Simulation summary

hcp Hf (P63/mmc) (+1.5% shear strain between [0001] and [11-20]) was studied in PBEsol, where its λep equals 0.414 and its electron mean free path at 300 K equals 4.914 nm. Experiment gives unstrained Hf (P63/mmc) an electron–phonon coupling constant of 0.34 (by McMillan's formula, from Tc and Debye temperature, mu* = 0.13).

cubic Laves phase SrRh2 was studied in r2SCAN+SOC, where its atomic volume equals 19.0 Å^3/atom.

Within PBEsol+D3, CaC2-I ([110] axis strained uniaxially by -1.5%) is found to have an atomic volume of 15.2 Å^3/atom. In experiments on unstrained CaC2 (P-1), the volume is 16.32 Å³/atom (diffraction).

Within PBEsol, cubic ordered K1.25Na0.75S (P-43m) is found to have an atomic volume of 29.5 Å^3/atom.